Simulation summary

Crystal; Space group; Case; Functional; Remark; Result; experiment
WMoRhAg; Pmmm; -; GGA-PBEsol; without LO-TO splitting; ω_max(Γ) 226 cm⁻¹; -
TiZrGe; P4/nmm; on the lattice of TiVGe; HSE12; doubtful: the average over energy may be far from the value at the Fermi level itself, and can even change the other way; DOS within ~0.2 eV of EF 0.367 states/eV per atom; -
ε-Ti2N; P42/mnm; +1.5% uniaxial strain along [110], other dimensions held; GGA-PBEsol; -; lowest zone-center optical phonon frequency (negative if imaginary) 78.38 cm⁻¹; -
MgHg3S2Te2; R3m; +2% biaxial strain in the (0001) plane; MACE-MPA-0 (machine-learned potential); -; lowest zone-center optical phonon frequency (negative if imaginary) 20.51 cm⁻¹; -
Fr2CdH4; I4/mmm; -; r2SCAN meta-GGA; doubtful; mh* (harmonic average over directions) 1.389 m0; -
BaLa2InN; P4/mmm; -; MS-B86bl; -; formation energy per atom -0.7 eV atom⁻¹; -
AgP3O6; P2/m; -; SevenNet-l3i5 (machine-learned potential); -; V/N 15 Å3/atom; -
In; I4/mmm; -; r2SCAN meta-GGA; -; V/N 26 Å3/atom; volume = 25.49 Å³/atom (diffraction)
Sc2Hf2O7; Fd-3m; -; AM05; -; theoretical minimum direct band gap 2.231 eV; -
CaCu3B2; P6/mmm; -; SevenNet-l3i5 (machine-learned potential); -; incompressibility 161 GPa; -
rock-salt PbSe; Fm-3m; -; DFT-LDA; without LO-TO splitting; ω_max(Γ) 65 cm⁻¹; zone-centre TO phonon = 44 cm⁻¹ (300 K)
Ba2PdCu; R3m; -; r2SCAN meta-GGA; -; "DOS within ~0.2 eV of EF 0.841 states/eV per atom; Fermi velocity averaged over the Fermi surface 3.569 10⁵ m/s; ħω_p (directional average) 3.434 eV; ωp (basal plane) 3.579 eV; bare c-axis plasma frequency ωp,c 3.124 eV; directionally averaged resistivity–mean free path product 18.30 10⁻¹⁶ Ω m²"; -
NbRhSn; F-43m; +1.5% uniaxial strain along [111], other dimensions held; GGA-PBEsol; -; "E(ε) − E(0) 3.345 meV atom⁻¹; σ_uniaxial (tensile > 0) 3.865 GPa"; -
MgZn2SeTe2; Imm2; on the lattice of CdZn2SeTe2; HSE06 hybrid DFT; -; theoretical minimum direct band gap 2.423 eV; -
Ru3Mo3Al2; R32; -; SCAN; -; V/N 14 Å3/atom; -
ordered PdIn0.5Ga0.5; P4/mmm; -; HISS; -; incompressibility 145 GPa; -
BeCd2Zn2Te5; R3m; on the lattice of BeHg2Zn2Te5; GGA-PBEsol; -; lowest zone-center optical phonon frequency (negative if imaginary) 23.23 cm⁻¹; -
LiLaCoCu; C2; -; HSE06 hybrid DFT; -; DOS within ~0.4 eV of EF 0.350 states/eV per atom; -
Ta3Cr; P4/mmm; +2% biaxial strain in the (100) plane; HSE06 hybrid DFT; -; lowest zone-center optical phonon frequency (negative if imaginary) 68.23 cm⁻¹; -
ordered Cd0.75Hg0.25Se0.25Te0.75; R3m; -; PET-OMAD-S (machine-learned potential); -; formation energy per atom -0.3 eV atom⁻¹; -
Li2BaMg2Ga2; R-3m; -; HSE06 hybrid DFT; -; "elastic stiffness constant C33 64.96 GPa; elastic stiffness constant C44 16.12 GPa; νH 0.241; aggregate compressional wave velocity VP 4.118 km s⁻¹; vt (polycrystal) 2.405 km s⁻¹; Debye temperature from elastic wave velocities 273.4 K"; -
ScHfMo4; F-43m; at 10 GPa; r2SCAN meta-GGA; -; V/N 17 Å3/atom; -
Na2Li2TiO4; C2/m; -; PET-OMat-S (machine-learned potential); -; "G_VRH 55.34 GPa; Hill Young's modulus EH 133.1 GPa; νH 0.203; aggregate compressional wave velocity VP 7.256 km s⁻¹; vt (polycrystal) 4.430 km s⁻¹; Debye temperature from elastic wave velocities 650.3 K"; -
B5P2AsSb2; C2; -; r2SCAN meta-GGA; -; formation energy per atom 0.0 eV atom⁻¹; -